We ran PET-OMat-S (machine-learned potential) on Hf₃TiCN₃ in P3m1 and found that its Hill shear modulus is 136.5 GPa, its Hill-averaged Young's modulus is 343.1 GPa, its stiffness matrix element C11 is 454.9 GPa, its stiffness matrix element C12 is 147.9 GPa, its stiffness matrix element C13 is 97.40 GPa and its stiffness matrix element C33 is 523.4 GPa.
When Hf₃TaC₄ in Pmmm is calculated with GGA-PBEsol (remark: without LO-TO splitting), the top zone-centre optical mode is 683 1/cm.
We ran r²SCAN on W₃N in P6₃22 and found that its mean atomic volume is 13.2 Å^3/atom.
When WS₂O in P6/mmm is calculated with HSE06, the mean atomic volume is 22.4 Å^3/atom.
We ran GGA-PBEsol on Zn₂InGa₃O₈ in R3̄m and found that its min. optical phonon freq. at Γ (imag. as negative) is 100.8 1/cm, its relative permittivity ε_r (electronic contribution, averaged over directions) is 4.417, its n_∞ (orientational average) is 2.102 and its birefringence (n_e − n_o) is 0.035.
When Ga2NAs in P-4m2 is calculated with PET-OMat-S (machine-learned potential), the mean atomic volume is 17.0 Å^3/atom.
We ran HISS on silicon(IV) oxide (SiO₂) in C2 (ε_biax = -2.4% in the (010) plane) and found that its theoretical minimum direct band gap is 8.570 eV. In experiments on unstrained SiO2 (P42/mnm), the optical gap is 8.75 eV (single crystal, 290 K, optical absorption threshold).
We ran LDA on W₃V₂C₅ in P6̄m2 and found that its density of states N(E) averaged over approximately E_F ± 0.2 eV is 0.547 states/eV per atom.
We ran HSE06 on cubic antiperovskite Ca₃GeO and found that its theoretical electronic band gap is 0.53 eV. In the lab, Ca3GeO (Imma) shows an optical gap of 0.8 eV (from a Tauc plot for a direct gap, at room temperature, by diffuse reflectance, on a pressed powder).
When Zn₂SnS₄ in I4̄ (fixed Zn₂SnSe₄ cell) is calculated with SevenNet-l3i5+D3(BJ) (machine-learned potential) (remark: without LO-TO splitting), the top zone-centre optical mode is 308 1/cm.
When LuAuOSe in Cmme is calculated with r²SCAN, the hole effective mass m_h* harmonically averaged over directions is 0.284 m_0.
We ran GGA-PBEsol on TiRuGe in P6₃/mmc and found that its ρ_0λ along c is 5.963 10⁻¹⁶ Ω m², its VRH Poisson's ratio is 0.397, its longitudinal sound velocity v_l (polycrystalline) is 5.516 km/s, its v_t (polycrystal) is 2.282 km/s and its θ_D from the mean sound velocity is 317.4 K.
When Cu₄SiGeS₄Te₂ in Cm is calculated with PBE0-1/3 (remark: doubtful: it includes the strain energy of another functional's geometry), the energy of mixing ΔE_mix (reference states: Cu₂GeS₂Te and Cu₂SiS₂Te, both in space group Imm2) is 0.245 meV/atom.
We ran PET-OMat-S (machine-learned potential) on CrTi₂SiC₄ in P3m1 and found that its formation energy per atom is 0.00 eV/atom.
When HfTaAlC in P6̄m2 is calculated with MACE-MPA-0 (machine-learned potential), the stiffness matrix element C44 is 103.2 GPa, the VRH Poisson's ratio is 0.250, the longitudinal sound velocity v_l (polycrystalline) is 5.210 km/s, the v_t (polycrystal) is 3.009 km/s and the θ_D from the mean sound velocity is 399.4 K.
When MoWGe₄ in Cmmm (at 9 gigapascals) is calculated with PET-OMat-S (machine-learned potential) (remark: without LO-TO splitting), the top zone-centre optical mode is 269 1/cm.